| formula | symmetry | system | functional | remark | result | measured |
|---|---|---|---|---|---|---|
| ZrSSe | - | sheet | HSEsol | doubtful | conduction band minimum below the vacuum level 5.63 eV | - |
| rock-salt CdTe | Fm-3m | - | SCAN | doubtful | electronic density of states near the Fermi level (within about 0.4 eV) 0.312 states/eV per atom | - |
| lead(II) iodide | - | isolated sheet, biaxial strain ε∥ = +2% | DFT-PBE | - | E_vac − E_VBM 6.54 eV | - |
| trigonal Fe3MnPtNi | P3m1 | - | DFT-PBE | - | magnetization M 1.65 μ_B/atom | - |
| germanium monoselenide | - | isolated sheet, biaxial strain ε∥ = +1.6% | HSE06@PBE | - | computed minimum vertical band gap 1.416 eV | - |
| NbWS3Te | Pm | - | PBE+D3(BJ) | - | d_min(Nb–first shell) 2.418 Å; maximum first-shell Nb–neighbour separation r_max 2.487 Å | - |
| monoclinic ordered Sn0.125Si0.875C | Pm | - | DFT-r2SCAN | - | electron effective mass m* 0.35 m0 | - |
| orthorhombic FeCoPtNi | Pmmm | -1% (001) biaxial strain | DFT-PBEsol | - | magnetization M 1.40 μ_B/atom | unstrained Fe0.25Co0.25Ni0.25Pt0.25 (alloy, Fm-3m): saturation moment per atom 1.464 μB (magnetization isotherm at 50 K) |
| trigonal ordered Cd0.5Zn0.5S0.5Se0.5 | P3m1 | - | PBE+D3(BJ) | - | volume 23.8 Å^3/atom | - |
| rhombohedral Pb3ZnS4 | R-3m | at 0.5 gigapascals | DFT-PBEsol | - | computed bandgap energy 0.00 eV | - |
| monoclinic LiBiHf2O6 | C2/m | - | MACE-MPA-0+D3(BJ) (machine-learned potential) | - | polycrystalline shear modulus in the Voigt-Reuss-Hill approximation 24.32 GPa; E_VRH 58.64 GPa; Poisson's ratio (Voigt–Reuss–Hill average) 0.206; longitudinal wave velocity of the polycrystalline aggregate 3.003 km/s; polycrystalline transverse sound velocity 1.828 km/s; Debye temperature from elastic wave velocities 242.4 K | - |
| TaNbCN | P3m1 | at 2.5 GPa | DFT-PBEsol | - | computed bandgap energy 0.00 eV | - |
| tetragonal tungsten(VI) oxide | P-42_1m | - | DFT-PBE | - | volume 14.3 Å^3/atom | WO3 (P21/c): volume 13.24 Å³/atom (diffraction) |
| trigonal ordered Hg0.5Zn0.5S | P3m1 | at 1 gigapascals | DFT-r2SCAN | - | lattice parameter a 3.947 Å; length of lattice vector c 19.81 Å; ρ 6.151 g/cm³; average nearest-neighbour interatomic distance 2.385 Å; d_min(Zn–first shell) 2.304 Å; maximum first-shell Zn–neighbour separation r_max 2.387 Å | - |
| CaWO4 | I41/a | at 6 GPa | DFT-PBE | doubtful | directionally averaged hole effective mass (harmonic mean) 2.099 m0 | - |
| tetragonal Cd7Si | P4/mmm | uniaxial strain ε = -0.5% along [001] | DFT-PBEsol | - | electronic density of states near the Fermi level (within about 0.2 eV) 0.348 states/eV per atom; uniaxial stress σ (positive in tension) -0.354 GPa | - |
| MgSnO3 | C2/m | - | DFT-PBE | - | volume 13.2 Å^3/atom | - |
| orthorhombic ordered Mg0.5Cd0.5GeO3 | Pmn2_1 | - | DFT-PBEsol | - | electron effective mass m* 0.27 m0 | - |
| awaruite (Ni3Fe) | - | -1.5% (001) biaxial strain | MEAM (force field) | - | strain energy per atom 4.868 meV/atom; direction-averaged in-plane stress σip (positive for tension) -4.724 GPa | - |
| zinc-blende AlP | F-43m | +0.75% biaxial strain in the (001) plane | GW (G₀W₀@PBEsol) | - | computed bandgap energy 2.22 eV | unstrained AlP (zincblende, F-43m): band gap 2.42 eV (300 K, indirect) |
| W2O3Te3 | Cmm2 | at 4 GPa | DFT-r2SCAN | doubtful | electronic density of states near the Fermi level (within about 0.2 eV) 0.077 states/eV per atom | - |
| B2 HfRu | Pm-3m | - | CHGNet 0.3.0 (machine-learned potential) | - | volume 17.1 Å^3/atom | volume 16.77 Å³/atom (diffraction) |
| rhombohedral MgAl | R-3m | - | MACE-MPA-0 (machine-learned potential) | - | volume 19.6 Å^3/atom | - |
| hexagonal Co2Cu2InTl | P-6m2 | - | PET-OMat-S (machine-learned potential) | - | lowest zone-center optical phonon frequency (negative if imaginary) -46.42 cm⁻¹ | - |